{"formula": "tetragonal Sr2NiSi2O7", "sg": "#113", "xc": "DFT (r2SCAN)", "maximum spin magnetic moment on a single atom [μB]": 1.640}
{"formula": "K2NiF4-type K2MnF4", "case": "+1% biaxial strain in the (001) plane", "experiment": "unstrained K2MnF4 (K2NiF4 type, I4/mmm): ordered moment = 4.54 μB (single crystal, for Mn, 4.2 K, neutron scattering)", "xc": "PBE+U", "maximum spin magnetic moment on a single atom [μB]": 4.614}
{"formula": "Ti3VO8", "sg": "Cm", "xc": "mBJ", "maximum spin magnetic moment on a single atom [μB]": 0.896}
{"formula": "Ge2MoCrTe6", "case": "sheet, +2% uniaxial strain in its plane, at right angles to a shortest lattice vector, other dimensions held", "xc": "PW91", "maximum spin magnetic moment on a single atom [μB]": 3.354, "energy relative to the unstrained structure [meV per atom]": 2.848, "uniaxial stress as force per unit width (positive for tension) [N/m]": 1.052}
{"formula": "trigonal Mn3S2Te", "sg": "#156", "case": "on the lattice of Cd3S2Te", "xc": "optB86b-vdW", "maximum spin magnetic moment on a single atom [μB]": 4.419}
{"formula": "NaPdVF6", "sg": "P31c", "xc": "PBE+U", "maximum spin magnetic moment on a single atom [μB]": 1.850}
{"formula": "trigonal CaMn2SbBi", "sg": "#156", "case": "-0.8% uniaxial strain along [11-20]", "xc": "DFT (PBEsol)", "maximum spin magnetic moment on a single atom [μB]": 3.753}
{"formula": "cubic FePb2TaO6", "sg": "#225", "experiment": "FePb2TaO6 (alloy, R3m): ordered moment = 3.08 μB (for Fe, 10 K, neutron powder diffraction)", "xc": "DFT (PBE)", "remark": "not the ground state", "maximum spin magnetic moment on a single atom [μB]": 4.018}